Simulation summary

Within HSE06+D3(BJ), ZnN6 (P2_1/c) is found to have a calculated band gap of 4.9 eV.
Zr5Si (Cmmm) was studied in HSE06, where its calculated band gap equals 0.0 eV.
Within HSE06, normal spinel Mg2SnO4 (Fd-3m) is found to have a calculated band gap of 3.7 eV.
Within r2SCAN, TaCuGaAl (Pmmm) is found to have a calculated band gap of 0.0 eV.
Ba3CaP4As4 (Cm) was studied in HSE06, where its calculated band gap equals 0.0 eV.
Within HSE06, niobium(IV) selenide (P6_3/mmc) is found to have a calculated band gap of 0.0 eV. As measured, it has a band gap of 0 eV (a metal, no gap).
Within rSCAN, VPd2Au (P4/mmm) (-1.5% uniaxial strain along [100]) is found to have a calculated band gap of 0.0 eV.
Within DD-RSH-CAM, Ag3TaSSe3 (R3m) (under biaxial strain of -0.75% in the (0001) plane) is found to have a calculated band gap of 3.2 eV.
Within HSE06, WMoPtAl9 (P312) is found to have a calculated band gap of 0.0 eV.
Within B3PW91, GeZr2TiO8 (Cmm2) is found to have a calculated band gap of 4.1 eV.
MgMoN2 (P6_3/mmc) (under biaxial strain of -3% in the (10-10) plane) was studied in DSH, where its calculated band gap equals 1.2 eV.
strontium disulfide (C2/c) was studied in WC+SOC, where its calculated band gap equals 1.4 eV. Experimentally, SrS2 (C2/c) has a band gap of 2.47 eV (nanostructure, diffuse reflectance).
ZrHf2S2Se4 (C2) was studied in HSE06, where its calculated band gap equals 1.3 eV.
Within r2SCAN, Sn2HfGeN4 (Cm) (+1% uniaxial strain along [010]) is found to have a calculated band gap of 1.5 eV.
Within SCAN, TiRuCN (I-4m2) is found to have a calculated band gap of 0.0 eV.
AuTlI4 (C2/m) was studied in HISS+SOC, where its calculated band gap equals 1.0 eV.
Ca2AlBiO6 (I4/m) (keeping the Sr2AlBiO6 lattice) was studied in r2SCAN+D3(BJ), where its calculated band gap equals 1.5 eV.
oxygen difluoride (I4_1/amd) was studied in GW (G0W0 from r2SCAN), where its calculated band gap equals 9.3 eV.
Within LDA, Cd2MgSe2Te (Immm) (keeping the Pb2MgSe2Te lattice) is found to have a calculated band gap of 0.0 eV.
Within DD-RSH-CAM, aluminium monosulfide (P6_3/mmc) (6 GPa) is found to have a calculated band gap of 2.2 eV.
Ga5P4Sb (R3m) (1.5 GPa) was studied in evGW0@r2SCAN (remark: doubtful), where its calculated band gap equals 1.0 eV.
InGaAl2Sb2As2 (Cm) (+3.6% uniaxial strain along [010], other dimensions held) was studied in vdW-DF-C09, where its calculated band gap equals 0.2 eV.
CdZnS2 (P6_3mc) was studied in HSE06, where its calculated band gap equals 2.3 eV.
Within r2SCAN, Nb2RuAl3 (P63/mmc) is found to have a calculated band gap of 0.0 eV.